Within r2SCAN meta-GGA, GaSc2B3Sb6 [P3m1] is found to have a calculated density of 5.540 g/cm3, an average nearest-neighbor distance of 2.429 Å, an a-axis length of 3.716 Å, a c-axis lattice parameter of 23.13 Å and a mean distance between the scandium site and the 4 closest atoms of 2.937 Å. Within PBE0, In3Ga4AlAs8 [Pm] (+2% (001) biaxial strain) is found to have a theoretical electronic band gap of 1.1 eV. Within GGA-PBEsol, willemite-II trisilicon tetranitride (under an applied pressure of 16 GPa) is found to have an average volume per atom of 9 A^3/atom. When Si3N4 (P63/m) at ambient pressure is measured, the volume is 10.39 Å³/atom (150 K, diffraction). GdIn [Pm-3m] was studied in GGA-PBEsol (remark: doubtful), where its electronic DOS in a window of about ±0.2 eV centered on the Fermi energy equals 0.753 states/eV per atom and its spin polarization around the Fermi energy equals -45.92 %. Within rev-vdW-DF2, InAlAsCl [R3m] is found to have an average volume per atom of 29 A^3/atom. A 2D sheet of VMoS2Se2 was studied in WC (remark: doubtful), where its workfunction equals 4.8 eV. Al8P5As3 [Pm] (on the lattice of Ga8P5As3) was studied in PBE+D3(BJ), where its orientationally averaged effective hole mass (harmonic average) equals 0.368 m_0. Within PET-OMat-S (machine-learned potential), B8 manganous oxide is found to have an average volume per atom of 12 A^3/atom. In the lab, MnO (Fm-3m) shows a volume of 10.98 Å³/atom (diffraction). Within HSEsol, C40 tungsten silicide is found to have a theoretical electronic band gap of 0.4 eV. When WSi2 (hexagonal, P6222) is measured, the band gap is 0.4 eV (film, thermal gap from intrinsic region above 800 K, metastable phase, sheet resistivity vs temperature). Within GGA-PBEsol, BaSrPb2O6 [Imm2] is found to have an average volume per atom of 15 A^3/atom. Within GGA-PBEsol, a sheet of LaI2 is found to have an a-axis length of 3.878 Å, an average nearest-neighbor distance of 3.318 Å, a thickness between the outermost atoms of 3.738 Å, a shortest bond length from I to its first coordination sphere of 3.318 Å and a maximum first-shell I–neighbour separation r_max of 3.878 Å. RuCo2NiSi8 [P4/mmm] (under an applied pressure of 6 GPa) was studied in GGA-PBEsol, where its electronic DOS in a window of about ±0.4 eV centered on the Fermi energy equals 0.339 states/eV per atom.